Li₂AgSb (F4̄3m, #216) by PBE => volume 18.4 Å³/atom [experiment: volume 17.83 Å³/atom (diffraction)]
SrAl₂H₈ (C2/m, #12) by HSE06 => formation energy -0.21 eV/atom
Pb₃Br₂F₄ (I4/mmm, #139) by r²SCAN => density 7.62 g/cm³, energy above competing phases 5 meV/atom, cohesive energy 3.72 eV/atom
Ti₅ON₄ (I4/mmm, #139) by PBE => shear modulus 162 GPa, Young's modulus 404 GPa
MnCoIr2Si2 (P21/m) by r²SCAN => bulk modulus 161 GPa
Hg₇O₆Cl₂ (P1̄, #2) by r²SCAN => density 9.03 g/cm³, energy above competing phases 32 meV/atom, cohesive energy 1.99 eV/atom
KZn₂As₄ (I4/mmm, #139) by r²SCAN => formation energy -0.23 eV/atom
Rb2ThUO6 (Fm-3m) by r²SCAN => volume 17.2 Å³/atom